First-principles data

## CaCu5 (No. 191), neutral Ca vacancy, 36-atom supercell, Cu-rich conditions
PBEsol results
defect formation energy: 2.09 eV

## alpha-cristobalite germanium dioxide, Si atom occupying a Ge lattice site, 1 in every 8 substituted
PBE results
substitutional energy: -3.38 eV

## InGaN2 (No. 8), (010) facet, 6.7-Å-thick slab
RPBE results
CBM depth below vacuum: 4.37 eV

## hafnium carbide (No. 186), (10-10) facet, 9.8-Å-thick slab
PBEsol results
VBM depth below vacuum: 3.45 eV

## ScIn3O6 (No. 146)
SevenNet-0 (machine-learned potential) results
elastic stiffness coefficient c44: 56.32 GPa
VRH Poisson's ratio: 0.338
speed of sound (longitudinal, polycrystalline): 6.096 km/s
transverse sound velocity vt of the polycrystalline aggregate: 3.015 km/s
Debye temperature from elastic wave velocities: 428.8 K

## hcp Li (P63/mmc), (0001) surface, 10.2 Å film
PBE results
work function Φ: 3.37 eV
expt.: Li (Im-3m): work function 2.93 eV

## tetragonal tungsten disilicide (No. 139), (001) facet, 15.6-Å-thick slab
PBEsol results
work function Φ: 4.56 eV
expt.: WSi2 (I4/mmm): work function 4.62 eV

## C14 HfAl2, neutral B interstitial, 36-atom supercell, Al-rich conditions
PBEsol results
remark: doubtful: it includes the strain energy of another functional's geometry
defect formation energy: 2.12 eV

## Bi2Sb2SeTe5 (No. 6)
LDA results
K0: 39 GPa

## bismuth triiodide, atomically thin sheet
r2SCAN results
VBM depth below vacuum: 6.82 eV

## Co2Cu (No. 164)
PBE results
calculated band gap: 0.00 eV

## zinc aluminate spinel (No. 227), Li atom occupying a Zn lattice site, 1 in every 4 substituted
LDA results
remark: doubtful: the moment doesn't fit the electron count, so bands are partly filled on this k-mesh
M_tot per cell: 0.533 Bohr magnetons
largest single-site spin moment (m_max): 0.040 Bohr magnetons